The (001) face of Pd₃AuSn [C2/c] (thickness t = 9.2 Å) was studied in r2SCAN meta-GGA, where its vacuum work function equals 4.91 eV.

Within HSE06 hybrid DFT, the (110) face of MnRuNiAl [F4̄3m] (thickness t = 4.1 Å) (remark: doubtful: it includes the strain energy of another functional's geometry) is found to have a specific surface energy of 2.03 J m-2.

The (110) face of Al₂CO [I4̄2d] (thickness t = 6.2 Å) was studied in DFT (PBEsol), where its specific surface energy equals 1.83 J m-2.

Within r2SCAN meta-GGA, Y2Ni2Sn [Immm] is found to have an E_form of -0.60 eV atom⁻¹.

The (100) surface of MgNi2Si2 [I4/mmm] (9.5 Å film) was studied in r2SCAN meta-GGA, where its specific surface energy equals 1.48 J m-2.

Within r2SCAN+SOC, the (101̄0) face of Nb₂RuAl₃ [P6₃/mmc] (thickness t = 4.5 Å) is found to have a vacuum work function of 3.82 eV.

Within SOGGA, the (100) face of Ta₄AlSi [I422] (thickness t = 12.4 Å) is found to have a theoretical bandgap energy of 0.00 eV.

Au substituting for Zn in Mg3Cu2Zn2P4 [P-3m1] (1 in 8) was studied in TM, where its electronic DOS in a window of about ±0.4 eV centered on the Fermi energy equals 0.089 states/eV per atom.

Within r2SCAN meta-GGA, the (100) face of CdHgS₂ [P4̄m2] (thickness t = 6.2 Å) is found to have a valence band maximum below the vacuum level of 5.90 eV.

Ga substituting for Bi in Bi4Si3O12 [I-43d] (1 in 8) was studied in HSE06 hybrid DFT, where its theoretical largest eigenvalue gap in the neighborhood of the Fermi level equals 4.537 eV and its theoretical HOMO-LUMO gap equals 4.537 eV. Experiment gives undoped Bi4Si3O12 (I-43d) an optical gap of 4.35 eV (single crystal, transmission cut-off wavelength).

Within r2SCAN+rVV10, CaYAgIn [F4̄3m] is found to have an electronic DOS in a window of about ±0.4 eV centered on the Fermi energy of 0.481 states/eV per atom.

The (010) face of Sc₇Co₂Se₂ [Imm2] (thickness t = 20.7 Å) was studied in optPBE-vdW, where its vacuum work function equals 3.92 eV.

The (101) face of MoCuAl₄ [P4/mmm] (thickness t = 16.9 Å) was studied in PET-OMAD-S (machine-learned potential), where its specific surface energy equals 1.36 J m-2.

A neutral vacant Ga site in Ca₂Pd₃Ga [R3̄m] (cell size N_atoms = 24) was studied in HSE06 hybrid DFT, where its electronic DOS in a window of about ±0.4 eV centered on the Fermi energy equals 0.298 states/eV per atom.

Ta3Nb8 [C2/m] was studied in PET-OMat-S (machine-learned potential), where its cell volume per atom equals 18.3 Å³ per atom.

Sc₄ZrAg [P4/mmm] was studied in HSEsol, where its electronic DOS in a window of about ±0.2 eV centered on the Fermi energy equals 0.926 states/eV per atom.

Within r2SCAN+D3(BJ)-ATM, Cd on the In site in InPO₄ [I4₁/amd] (sublattice concentration 1/6) is found to have a M_tot per cell of 1 μB and a maximum local spin moment of 0.082 μB.

Within DFT-LDA, a film with its surfaces parallel to the (001) planes of Co₂Pt (~11 Å thick, outermost Co replaced by Rh) is found to have a net spin moment of 1.01 Bohr magnetons per atom.

Within DFT-LDA, Ge substituting for Ga (site 1 of 2) in BaSrGa2Al2 [P4mm] (1 in 8) is found to have an electronic DOS in a window of about ±0.4 eV centered on the Fermi energy of 0.374 states/eV per atom.

Ag on the Pt site in Sr₆RhPt [P3̄1c] (sublattice concentration 1/4) was studied in DFT-LDA, where its electronic DOS in a window of about ±0.4 eV centered on the Fermi energy equals 0.644 states/eV per atom.

Within GAM, a neutral Al-on-vanadium antisite (next to 6 Al, 4 Cr and 4 V) in V₃Cr₂Al₂ [R3̄m] (28-atom supercell, elemental reference states) (remark: doubtful: it includes the strain energy of another functional's geometry) is found to have a formation enthalpy of -0.25 eV.

Within r2SCAN meta-GGA, LaCu2Ag2Si2 [P2/m] is found to have a mean bond length at the Cu site for 2-fold coordination of 2.433 Å.

Within r2SCAN meta-GGA, Y4Nb2Ir8GaSi5 [C2] (close pair) is found to have a minimum distance between the two gallium atoms of 3.996 Å.

Within HSE06 hybrid DFT, the (100) face of Ag₃AsS₄ [I4̄2m] (thickness t = 5.6 Å) is found to have a mean NN distance of 2.261 Å, a separation of the film's two opposite outermost atomic planes of 5.441 Å and a min. internuclear distance of 2.120 Å.

The (110) face of Heusler GdAu₂In (thickness t = 7.3 Å) was studied in DFT (PBEsol), where its vacuum work function equals 3.73 eV.

The (001) surface of YPo [Fm-3m] (6.2 Å film) was studied in DFT-LDA, where its vacuum work function equals 3.56 eV.

Within rVV10, FeC₆N₆H₈O₂ [C2/m] (remark: doubtful) is found to have a theoretical largest eigenvalue gap in the neighborhood of the Fermi level of 0.842 eV.

Within HISS, a two-dimensional structure of H₂P₂ZrO₆ [P3̄] (thickness 1 layer) is found to have a theoretical minimum direct band gap of 7.601 eV and a hole effective mass mh* harmonically averaged over directions of 5.065 m₀.

Within DFT (PBEsol), the (110) face of CrIr₅ [Amm2] (thickness t = 4.6 Å) (remark: doubtful) is found to have a specific surface energy of 3.24 J m-2.

P on the C site (site 3 of 3) in Ti₄Cr₂C₃N₃ [P3m1] (sublattice concentration 1/12) was studied in r2SCAN meta-GGA, where its electronic DOS in a window of about ±0.4 eV centered on the Fermi energy equals 0.238 states/eV per atom, its spin polarization ratio near the Fermi energy equals -22.41 %, its M_tot per cell equals 14.55 μB and its maximum local spin moment equals 2.729 μB.

The (010) surface of Cd3Hg2Se2Te3 [Cm] (9.0 Å film) was studied in DFT (PBEsol), where its valence band maximum below the vacuum level equals 5.29 eV.

La on the Sc site (site 1 of 5) in Sc₁₂TiAl₃ [P4/mmm] (sublattice concentration 1/24) was studied in r2SCAN+SOC, where its electronic DOS in a window of about ±0.4 eV centered on the Fermi energy equals 1.241 states/eV per atom.